Sc2ZrN3 (space group I4/mmm) by DFT-r2SCAN => average volume per atom 11.6 A^3/atom
Ta5H3 (space group P1) by DFT-r2SCAN => average volume per atom 12.2 A^3/atom
TiW2O8 (space group P2/c) by DFT-HSE06 => average volume per atom 11.7 A^3/atom
AcGe2 (space group I41/amd) by DFT-r2SCAN => average volume per atom 26.2 A^3/atom
Li9Sc26Ru18 (space group P4mm) by MS2 => average volume per atom 18.6 A^3/atom
Hf4NbC5 (space group R-3m) by DFT-r2SCAN => average volume per atom 12.2 A^3/atom
Chevrel phase LiMo6S8 by DFT-r2SCAN => average volume per atom 18.2 A^3/atom
Ti2MoIn (space group Fm-3m) by DFT-r2SCAN => average volume per atom 17.1 A^3/atom
YAlC (space group Cmcm) by r2SCAN+rVV10 => average volume per atom 16.3 A^3/atom
Mo8Ga41 (space group R-3) by DFT-r2SCAN => average volume per atom 17.3 A^3/atom [measured: volume = 17.43 Å³/atom (300 K, diffraction)]
Mg3Al2N4 (space group C2/c) by DFT-HSE06 => average volume per atom 10.7 A^3/atom
WRh2Zn (space group I4/mmm) by DFT-r2SCAN => average volume per atom 14.0 A^3/atom
HfMoAl (space group Amm2) by DFT-r2SCAN => average volume per atom 17.5 A^3/atom
Hf5Ge3N (space group P63/mcm), spin polarization neglected by DFT-r2SCAN => average volume per atom 16.7 A^3/atom
CaAl4 (space group I4/mmm) by DFT-r2SCAN => average volume per atom 21.0 A^3/atom
Y3AlO6 (space group R-3) by r2SCAN+rVV10 => average volume per atom 12.9 A^3/atom
Sb2Se3 (space group Pnma) by HSE06+D3 => average volume per atom 25.6 A^3/atom [measured: volume = 26.92 Å³/atom (diffraction)]
CdAlBiTe (space group Pmm2) by DFT-r2SCAN => average volume per atom 33.7 A^3/atom
MoPd16Si15 (space group Cm) by DFT-r2SCAN => average volume per atom 14.8 A^3/atom
CeAgCd (space group P63/mmc) by DFT-r2SCAN => average volume per atom 23.6 A^3/atom
Bi4Se3S3 (space group Pmc21) by r2SCAN+D4 => average volume per atom 26.8 A^3/atom
Ti2Si (space group P-62m) by DFT-r2SCAN => average volume per atom 15.7 A^3/atom
Fe7Ni5 (space group P4/mmm) by DFT-r2SCAN => average volume per atom 11.3 A^3/atom
WPt2 (space group Immm) by DFT-PBEsol => average volume per atom 15.0 A^3/atom
MgHg2 (space group I4/mmm) by DFT-r2SCAN => average volume per atom 21.7 A^3/atom [measured: volume = 21.60 Å³/atom (diffraction)]
Cd2SnSiN4 (space group Pmn21) by DFT-HSE06 => average volume per atom 13.5 A^3/atom
ZnMnTeO6 (space group P312) by r2SCAN+U+rVV10 => average volume per atom 10.6 A^3/atom
MgIrO4 (space group P21/c) by DFT-HSE06 => average volume per atom 10.8 A^3/atom
Ca24Co5CrO36 (space group P-3) by r2SCAN+U => average volume per atom 12.1 A^3/atom
Sr2La2O5 (space group R-3m) by DFT-r2SCAN => average volume per atom 17.0 A^3/atom
YHf5N4 (space group C2/m) by DFT-r2SCAN => average volume per atom 14.5 A^3/atom
PbPt2O6 (space group P-31m) by DFT-r2SCAN => average volume per atom 12.3 A^3/atom